First-principles data

| formula | symmetry | case | theory | remark | result | measured |
|---|---|---|---|---|---|---|
| Pb4SSe3 | C2/m | - | PBEsol | without LO-TO splitting | highest zone-center phonon 181 cm⁻¹ | - |
| Ga1 In2 Te3 | I4/mmm | - | MACE-MPA-0 (machine-learned potential) | without LO-TO splitting | highest zone-center phonon 97 cm⁻¹ | - |
| Ge1 Pt5 Sc2 | Pbam | scandium-site lutetium, 1 in every 8 substituted | r²SCAN | - | lattice constant a 5.666 Å; lattice constant b 11.32 Å; lattice constant c 4.021 Å; mean distance from the doped site to its 12 nearest neighbours 2.887 Å; change in volume per atom 0.859 % | - |
| Ag1 Al1 | P63/m | (0001) face, film thickness 9.4 Å | PBEsol | - | density of states within about 0.2 eV of the Fermi level 0.286 states/eV per atom | - |
| Al10 In1 Zn1 | C2/m | - | MACE-MPA-0 (machine-learned potential) | - | transverse speed of sound in a polycrystal 2.394 km/s; elastic Debye temperature 311.5 K | - |
| Al8 Ru1 | - | (100)-oriented slab, parent-cubic {110} orientation, thickness of about 13 Å, with replacement of the outermost aluminum by titanium | PBEsol | - | work function 3.56 eV | - |
| fct CoPt | - | platinum-site rhodium, 1 in every 16 substituted | r²SCAN-L | - | density of states within about 0.4 eV of the Fermi level 1.024 states/eV per atom; spin polarisation near the Fermi level -56.89 %; net spin moment of the cell 36.56 μB; largest spin moment on one atom 1.927 μB | - |
| Co3 Mo3 Nb1 | P-6m2 | - | PET-OMat-S (machine-learned potential) | - | transverse speed of sound in a polycrystal 3.447 km/s; elastic Debye temperature 478.6 K | - |
| Mg3ZrPt2 | Pmc21 | (110) surface, 7.4 Å film | r²SCAN+SOC | - | work function 3.72 eV | - |
| Co1 Ti2 Zn1 | P4/mmm | (110) face, film thickness 4.2 Å | HSE06 | - | work function 4.37 eV | - |
| Al1 In6 Mg5 | Immm | (001) face, film thickness 20.4 Å | r²SCAN | - | mean distance to the nearest neighbour 3.111 Å; distance between the film's outermost nuclei 18.21 Å; shortest distance between two atoms 3.066 Å | - |
| Hf1 N4 U3 | Pm-3m | - | PBEsol | - | density 14.84 g/cm³; mean distance to the nearest neighbour 2.368 Å; lattice constant a 4.735 Å; mean distance from U to its 6 nearest neighbours 2.368 Å; mean distance from Hf to its 6 nearest neighbours 2.368 Å | - |
| Nb1 Ni1 Sn1 | P63/mmc | neutral nickel-site vacancy, 36-atom cell, μi = μi(pure element) | r²SCAN+rVV10 | - | formation energy 0.75 eV | - |
| Mg3 Se1 Te2 | Cc | (010) face, film thickness 20.0 Å | PBEsol | - | ionization energy 5.81 eV | - |
| Ga2 I3 | P21/c | - | PBEsol | - | lattice constant a 7.604 Å; lattice constant b 8.319 Å; lattice constant c 13.59 Å; density 4.759 g/cm³; mean distance to the nearest neighbour 2.694 Å; β of the conventional cell 122.4 ° | b = 8.715, c = 13.453 Å (on the paper's own axes) |
| Al1 Pd3 | I4/mcm | (101) face, film thickness 8.9 Å | HSE06 | - | work function 4.71 eV | - |
| HfTi2TaN4 | P3m1 | Nb substituting for Ta (site 2 of 2), 16.7% Nb | r²SCAN+D3(BJ)-ATM+SOC | - | density of states within about 0.4 eV of the Fermi level 0.365 states/eV per atom | - |
| La2ZnRhO6 | P21/c | (010) surface, 11.3 Å film | r²SCAN | - | ionization energy 5.23 eV | - |
| Na2 Nb2 S1 Se3 | P3m1 | neutral sulfur self-interstitial, 32-atom cell, μi = μi(pure element) | PBEsol | - | formation energy 1.72 eV | - |
| Fe1 Ga3 Mg2 | P63/mmc | (10-10) face, film thickness 4.5 Å | PBEsol | - | density of states within about 0.2 eV of the Fermi level 0.637 states/eV per atom; largest spin moment on one atom 1.954 μB | - |
| Ag3 Cu1 In8 | P422 | neutral silver self-interstitial, supercell of 24 atoms | r²SCAN | - | density of states within about 0.4 eV of the Fermi level 0.324 states/eV per atom | - |
| Ba2OsHO6 | Cm | - | PBEsol | not the ground state; doubtful: the moment doesn't fit the electron count, so bands are partly filled on this k-mesh | largest spin moment on one atom 0.397 μB | - |
| BaSi4O9 | P-6c2 | In substituting for Si (6-fold site), 1 in 8 | PBEsol | - | calculated widest gap near the Fermi level 4.337 eV; calculated gap between filled and empty levels 0.000 eV | - |
| N8 Ti3 Zr5 | P2/m | neutral zirconium on the titanium site (site 2 of 3), supercell of 32 atoms | PBEsol | - | density of states within about 0.4 eV of the Fermi level 0.358 states/eV per atom | - |